Simulation summary

Task: estimate the DFT (PBEsol) result for ordered Hf<sub>0.4</sub>Zr<sub>0.6</sub>O<sub>2</sub> [R-3m] (biaxial ε<sub>∥</sub> = +3%, (0001) plane).
Answer: length of lattice vector a 3.677 Å, unit-cell parameter c 42.22 Å, crystal density 7.968 g/cm3, ⟨d<sub>NN</sub>⟩ 2.142 Å, minimum first-shell coordination distance d<sub>min</sub> of O 2.123 Å and largest O–ligand distance in the first coordination shell 2.230 Å

Task: estimate the DFT (PBE) result for ordered CuIn<sub>0.5</sub>Al<sub>0.5</sub>O<sub>2</sub> [P-3m1].
Answer: length of lattice vector a 3.104 Å, unit-cell parameter c 11.65 Å, crystal density 5.690 g/cm3 and ⟨d<sub>NN</sub>⟩ 1.917 Å

Task: estimate the DFT (PBEsol) result for rutile GeO2 [P42/mnm] (at 6 GPa).
Answer: length of lattice vector a 4.381 Å, unit-cell parameter c 2.875 Å, crystal density 6.299 g/cm3, ⟨d<sub>NN</sub>⟩ 1.876 Å, minimum first-shell coordination distance d<sub>min</sub> of Ge 1.876 Å and largest Ge–ligand distance in the first coordination shell 1.892 Å
Experimentally, GeO2 (P42/mnm) at ambient pressure has a = 4.396 Å (298 K, X-ray powder diffraction). Experimentally, GeO2 (tetragonal, P42/mnm) at ambient pressure has a density of 6.3 g/cm³.

Task: estimate the DFT (PBEsol) result for GaB12C2 [R-3m] (-2.4% uniaxial strain along [0001]).
Answer: length of lattice vector a 5.640 Å, unit-cell parameter c 12.47 Å, crystal density 3.240 g/cm3, ⟨d<sub>NN</sub>⟩ 1.673 Å, minimum first-shell coordination distance d<sub>min</sub> of B 1.591 Å and largest B–ligand distance in the first coordination shell 1.870 Å

Q: What does DFT (PBEsol) give for BKSe<sub>2</sub> [Cm] (at a pressure of 5 GPa)?
A: The length of lattice vector a is 10.44 Å, the unit-cell edge length b is 3.240 Å, the unit-cell parameter c is 5.623 Å, the crystal density is 4.116 g/cm3 and the ⟨d<sub>NN</sub>⟩ is 2.169 Å.

Task: estimate the DFT (PBEsol) result for CrMo<sub>3</sub>N<sub>4</sub> [P-3m1] (+1.6% uniaxial deformation along [1-100]).
Answer: length of lattice vector a 2.829 Å, unit-cell parameter c 10.96 Å, crystal density 8.740 g/cm3, ⟨d<sub>NN</sub>⟩ 2.109 Å, minimum first-shell coordination distance d<sub>min</sub> of N 2.032 Å and largest N–ligand distance in the first coordination shell 2.160 Å

Task: estimate the r2SCAN meta-GGA result for MnGeO3 [R3c] (at 7.5 GPa) (remark: not the ground state).
Answer: length of lattice vector a 5.097 Å, unit-cell parameter c 12.76 Å, crystal density 6.093 g/cm3, ⟨d<sub>NN</sub>⟩ 1.902 Å, minimum first-shell coordination distance d<sub>min</sub> of Ge 1.863 Å and largest Ge–ligand distance in the first coordination shell 1.921 Å
As measured, MnGeO3 (orthopyroxene (enstatite type), Pbca) at ambient pressure has a density of 4.777 g/cm³ (X-ray lattice constants).

Task: estimate the r2SCAN meta-GGA result for CGe<sub>2</sub>Si<sub>2</sub>Sn [Imm2].
Answer: length of lattice vector a 3.801 Å, unit-cell edge length b 11.21 Å, unit-cell parameter c 5.371 Å, crystal density 4.819 g/cm3 and ⟨d<sub>NN</sub>⟩ 2.117 Å

Q: What does DFT (PBE) give for ordered Hf<sub>0.5</sub>Zr<sub>0.5</sub>GeO<sub>4</sub> [I-4]?
A: The length of lattice vector a is 4.911 Å, the unit-cell parameter c is 10.65 Å, the crystal density is 7.021 g/cm3 and the ⟨d<sub>NN</sub>⟩ is 1.862 Å.

Q: What does DFT (PBEsol) give for ordered Hf<sub>0.5</sub>Zr<sub>0.5</sub>O<sub>2</sub> [Pc] (biaxial ε<sub>∥</sub> = -0.8%, (001) plane)?
A: The length of lattice vector a is 5.015 Å, the unit-cell edge length b is 4.993 Å, the unit-cell parameter c is 5.272 Å, the crystal density is 8.394 g/cm3, the ⟨d<sub>NN</sub>⟩ is 2.055 Å and the minimum first-shell coordination distance d<sub>min</sub> of Zr is 2.024 Å.

Q: What does DFT (PBE) give for ordered CuIn<sub>0.5</sub>Ga<sub>0.5</sub>O<sub>2</sub> [Pnnm]?
A: The length of lattice vector a is 5.548 Å, the unit-cell edge length b is 11.60 Å, the unit-cell parameter c is 3.186 Å, the crystal density is 6.082 g/cm3, the ⟨d<sub>NN</sub>⟩ is 1.920 Å and the minimum first-shell coordination distance d<sub>min</sub> of Cu is 1.858 Å.

Task: estimate the PBE+U result for F<sub>6</sub>RbVZn [Imma].
Answer: length of lattice vector a 7.330 Å, unit-cell edge length b 7.597 Å and unit-cell parameter c 10.60 Å

Task: estimate the PBE+D3(BJ) result for Hf2SSe3 [P3m1].
Answer: length of lattice vector a 3.692 Å, unit-cell parameter c 12.02 Å, crystal density 7.329 g/cm3, ⟨d<sub>NN</sub>⟩ 2.626 Å, minimum first-shell coordination distance d<sub>min</sub> of Hf 2.545 Å and largest Hf–ligand distance in the first coordination shell 2.678 Å

Q: What does r2SCAN meta-GGA give for an isolated sheet of ordered H<sub>2</sub>Mg<sub>0.5</sub>Cd<sub>0.5</sub>O<sub>2</sub>?
A: The length of lattice vector a is 3.283 Å, the unit-cell edge length b is 5.835 Å, the vertical distance between the top and bottom atoms is 4.123 Å, the minimum first-shell coordination distance d<sub>min</sub> of O is 0.961 Å and the largest O–ligand distance in the first coordination shell is 0.961 Å.

Q: What does DFT (PBEsol) give for FNbSe<sub>2</sub> [Amm2]?
A: The length of lattice vector a is 4.105 Å, the unit-cell edge length b is 9.919 Å, the unit-cell parameter c is 10.44 Å, the crystal density is 4.215 g/cm3 and the ⟨d<sub>NN</sub>⟩ is 2.227 Å.

Q: What does r2SCAN meta-GGA give for ordered InP<sub>0.75</sub>As<sub>0.25</sub> [Cm] (biaxial ε<sub>∥</sub> = +1%, (001) plane)?
A: The length of lattice vector a is 15.76 Å, the unit-cell edge length b is 4.247 Å, the unit-cell parameter c is 7.252 Å, the crystal density is 4.875 g/cm3, the ⟨d<sub>NN</sub>⟩ is 2.574 Å and the minimum first-shell coordination distance d<sub>min</sub> of In is 2.562 Å.

Task: estimate the r2SCAN meta-GGA result for TiV3O8 [P2/m] (at 15 GPa).
Answer: length of lattice vector a 4.386 Å, unit-cell edge length b 2.826 Å, unit-cell parameter c 9.098 Å, crystal density 4.840 g/cm3, ⟨d<sub>NN</sub>⟩ 1.879 Å and minimum first-shell coordination distance d<sub>min</sub> of O 1.846 Å

Task: estimate the DFT (PBE) result for SnTe<sub>8</sub>TiZr<sub>2</sub> [P2/m].
Answer: length of lattice vector a 6.856 Å, unit-cell edge length b 8.075 Å, unit-cell parameter c 6.957 Å, crystal density 5.906 g/cm3, ⟨d<sub>NN</sub>⟩ 2.845 Å and interaxial angle β in the conventional cell 90.74 °

Task: estimate the DFT (PBE) result for ordered Sn<sub>0.5</sub>Ge<sub>0.2</sub>Si<sub>0.3</sub> [R3m] (+1.5% uniaxial deformation along [0001]).
Answer: length of lattice vector a 4.308 Å, unit-cell parameter c 54.20 Å, crystal density 4.705 g/cm3, ⟨d<sub>NN</sub>⟩ 2.568 Å, minimum first-shell coordination distance d<sub>min</sub> of Sn 2.643 Å and largest Sn–ligand distance in the first coordination shell 2.908 Å

Q: What does r2SCAN meta-GGA give for ordered InTe<sub>0.25</sub>Se<sub>0.5</sub>S<sub>0.25</sub> [Fmm2] (biaxial ε<sub>∥</sub> = -1%, (001) plane)?
A: The length of lattice vector a is 6.770 Å, the unit-cell edge length b is 11.54 Å, the unit-cell parameter c is 11.78 Å, the crystal density is 5.608 g/cm3, the ⟨d<sub>NN</sub>⟩ is 2.788 Å and the minimum first-shell coordination distance d<sub>min</sub> of In is 2.493 Å.

Task: estimate the DFT (PBEsol) result for Ni2GeSi [Pmc21] (+1.2% biaxial strain in the (001) plane).
Answer: length of lattice vector a 3.466 Å, unit-cell edge length b 5.693 Å, unit-cell parameter c 5.125 Å, crystal density 7.164 g/cm3, ⟨d<sub>NN</sub>⟩ 2.296 Å and minimum first-shell coordination distance d<sub>min</sub> of Ge 2.320 Å

Q: What does DFT (PBE) give for ordered Hf<sub>1.5</sub>Zr<sub>0.5</sub>N [Amm2]?
A: The length of lattice vector a is 3.273 Å, the unit-cell edge length b is 7.568 Å, the unit-cell parameter c is 7.621 Å, the crystal density is 11.52 g/cm3 and the ⟨d<sub>NN</sub>⟩ is 2.243 Å.

Task: estimate the DFT (PBEsol) result for ordered Hf<sub>0.5</sub>Ti<sub>0.5</sub>O<sub>2</sub> [P2<sub>1</sub>] (biaxial ε<sub>∥</sub> = +1.6%, (001) plane).
Answer: length of lattice vector a 5.024 Å, unit-cell edge length b 5.114 Å, unit-cell parameter c 5.062 Å, crystal density 7.535 g/cm3, ⟨d<sub>NN</sub>⟩ 1.995 Å and minimum first-shell coordination distance d<sub>min</sub> of Hf 2.052 Å
Experiment gives unstrained Hf0.5Ti0.5O2 (Pbcn) a density of 7.21 g/cm³.

Q: What does DFT (PBE) give for LaNaO<sub>6</sub>Zr<sub>2</sub> [I-42m] (biaxial ε<sub>∥</sub> = -1.5%, (001) plane)?
A: The length of lattice vector a is 5.649 Å, the unit-cell parameter c is 8.471 Å, the crystal density is 5.410 g/cm3, the ⟨d<sub>NN</sub>⟩ is 2.184 Å, the minimum first-shell coordination distance d<sub>min</sub> of Na is 2.682 Å and the largest Na–ligand distance in the first coordination shell is 2.824 Å.

Task: estimate the DFT (PBE) result for O<sub>6</sub>Si<sub>2</sub>Sn [C2].
Answer: length of lattice vector a 9.356 Å, unit-cell edge length b 4.961 Å, unit-cell parameter c 5.762 Å, crystal density 3.364 g/cm3, ⟨d<sub>NN</sub>⟩ 1.676 Å and interaxial angle β in the conventional cell 90.66 °

Q: What does rev-vdW-DF2 give for GeO<sub>2</sub>Pb [Cm] (at a pressure of 2 GPa)?
A: The length of lattice vector a is 4.904 Å, the unit-cell edge length b is 4.796 Å, the unit-cell parameter c is 11.21 Å, the crystal density is 7.866 g/cm3, the ⟨d<sub>NN</sub>⟩ is 2.004 Å and the minimum first-shell coordination distance d<sub>min</sub> of Ge is 1.908 Å.

Q: What does DFT (PBEsol) give for a sheet of PbCl2?
A: The length of lattice vector a is 4.289 Å, the ⟨d<sub>NN</sub>⟩ is 2.896 Å, the vertical distance between the top and bottom atoms is 3.005 Å, the minimum first-shell coordination distance d<sub>min</sub> of Cl is 2.896 Å and the largest Cl–ligand distance in the first coordination shell is 2.896 Å.

Task: estimate the rev-vdW-DF2 result for alpha-molybdenum trioxide [Pnma] (+2% uniaxial deformation along [100]).
Answer: length of lattice vector a 14.42 Å, unit-cell edge length b 3.697 Å, unit-cell parameter c 3.896 Å, crystal density 4.604 g/cm3, ⟨d<sub>NN</sub>⟩ 1.770 Å and minimum first-shell coordination distance d<sub>min</sub> of Mo 1.684 Å
In experiments on MoO3 (Pnma), a = 13.864, b = 3.698, c = 3.958 Å (powder X-ray diffraction, on the paper's own axes). In experiments on unstrained MoO3 (orthorhombic, Pnma), the density is 4.6 g/cm³.

Task: estimate the DFT (PBEsol) result for CdTe [P6422] (+2% uniaxial strain along [0001]).
Answer: length of lattice vector a 4.496 Å, unit-cell parameter c 10.49 Å, crystal density 6.508 g/cm3, ⟨d<sub>NN</sub>⟩ 2.848 Å, minimum first-shell coordination distance d<sub>min</sub> of Te 2.848 Å and largest Te–ligand distance in the first coordination shell 2.848 Å
Measurements on unstrained CdTe (F-43m) find a density of 5.85 g/cm³ (300 K).

Q: What does DFT (PBE) give for neodymium oxychloride [Cmme] (-1% uniaxial deformation along [100])?
A: The length of lattice vector a is 5.604 Å, the unit-cell edge length b is 5.698 Å, the unit-cell parameter c is 6.980 Å, the crystal density is 5.831 g/cm3, the ⟨d<sub>NN</sub>⟩ is 2.593 Å and the minimum first-shell coordination distance d<sub>min</sub> of O is 2.334 Å.

Task: estimate the r2SCAN meta-GGA result for ordered KSn<sub>0.5</sub>Ge<sub>0.5</sub>Cl<sub>3</sub> [Pm] (biaxial ε<sub>∥</sub> = +1.5%, (100) plane).
Answer: length of lattice vector a 5.689 Å, unit-cell edge length b 7.080 Å, unit-cell parameter c 7.961 Å, crystal density 2.609 g/cm3, ⟨d<sub>NN</sub>⟩ 2.591 Å and minimum first-shell coordination distance d<sub>min</sub> of Cl 2.325 Å

Task: estimate the DFT (PBE) result for CdSe<sub>3</sub>Zn<sub>2</sub> [Cm] (ordered variant in Imm2).
Answer: length of lattice vector a 7.221 Å, unit-cell edge length b 12.48 Å, unit-cell parameter c 4.147 Å, crystal density 5.209 g/cm3 and ⟨d<sub>NN</sub>⟩ 2.514 Å